Computed values

We ran MACE-MPA-0 (machine-learned potential) on In3Na5O4 (space group Cm, #8) and found that its average volume per atom is 21.9 Å³ per atom.

When Hf4AgZnAl6 (space group C2/m, #12) is calculated with rev-vdW-DF2, the average volume per atom is 17.2 Å³ per atom.

As measured, Fe (Fm-3m) has a volume of 11.58 Å³/atom (diffraction). When gamma-Fe is calculated with EAM (force field) (remark: not the ground state), the average volume per atom is 11.9 Å³ per atom.

Experiment gives unstrained HfN (Fm-3m) a volume of 11.53 Å³/atom (diffraction). We ran MACE-MPA-0 (machine-learned potential) on δ-HfN ((001) biaxial strain, ε = -1.5%) and found that its average volume per atom is 11.4 Å³ per atom.

When MnFePdNi5 (space group P4/mmm, #123) ((100) biaxial strain, ε = -0.8%) is calculated with MACE-MPA-0 (machine-learned potential), the average volume per atom is 11.9 Å³ per atom.

We ran PBEsol on YScSi2O7 (space group C2, #5) and found that its average volume per atom is 12.1 Å³ per atom.

When Cd2ZnS2Se (space group P3m1, #156) (under uniaxial strain of +2.4% in the [11-20] direction) is calculated with Stillinger-Weber (force field), the average volume per atom is 24.4 Å³ per atom.

When Hg5S2Se2Te (space group Imm2, #44) is calculated with SevenNet-l3i5 (machine-learned potential), the average volume per atom is 30.3 Å³ per atom.

When Ga2Al2SnO8 (space group C2/m, #12) is calculated with r²SCAN, the average volume per atom is 11.1 Å³ per atom.

We ran LAK on GaInN2 (space group P4/mmm, #123) and found that its average volume per atom is 11.5 Å³ per atom.

When Nb3N2 (space group R-3m) is calculated with SevenNet-l3i5 (machine-learned potential), the average volume per atom is 12.7 Å³ per atom.

When HfSi5C5Sn (space group P3m1, #156) (under 10 GPa pressure) is calculated with PET-OMat-S (machine-learned potential), the average volume per atom is 12.4 Å³ per atom.

We ran PBEsol on SnSiO4 (space group P21) (+1% biaxial strain in the (010) plane) and found that its average volume per atom is 15.0 Å³ per atom.

When SnSi2 (space group I-4m2, #119) is calculated with r²SCAN, the average volume per atom is 24.6 Å³ per atom.

When CoAuB2 (space group Amm2, #38) is calculated with PBEsol, the average volume per atom is 9.8 Å³ per atom.

When InGa2AlAs4 (space group R3m, #160) (under uniaxial strain of -3% in the [0001] direction) is calculated with PBE+D4, the average volume per atom is 24.0 Å³ per atom.

We ran SevenNet-l3i5 (machine-learned potential) on LiFeS2 (space group P-3m1, #164) and found that its average volume per atom is 14.3 Å³ per atom.

We ran PBEsol on CdZn4S5 (space group R3m, #160) (under uniaxial strain of +0.75% in the [0001] direction) and found that its average volume per atom is 20.3 Å³ per atom.

When Sn2NF4Br (space group Pmmm) is calculated with PBE+D3(BJ), the average volume per atom is 22.2 Å³ per atom.

We ran LDA on Sc3CoBC3 (space group Cm, #8) (under uniaxial strain of +0.75% in the [100] direction) and found that its average volume per atom is 10.9 Å³ per atom.

In experiments on unstrained IrTe2 (C2), the volume is 23.77 Å³/atom (100 K, diffraction). We ran PBE+D3(BJ) on trigonal IrTe2 ((11-20) biaxial strain, ε = -1.5%) and found that its average volume per atom is 23.3 Å³ per atom.

We ran PBEsol on Mn6GaSn (space group P-6m2) (no spin) and found that its average volume per atom is 12.0 Å³ per atom.

We ran SevenNet-0+D3(BJ) (machine-learned potential) on Ga3As2Sb (space group P3m1, #156) and found that its average volume per atom is 24.6 Å³ per atom.

Measurements on TaRu (P4/mmm) find a volume of 15.96 Å³/atom (diffraction). We ran PET-OMat-S (machine-learned potential) on β′-TaRu and found that its average volume per atom is 16.0 Å³ per atom.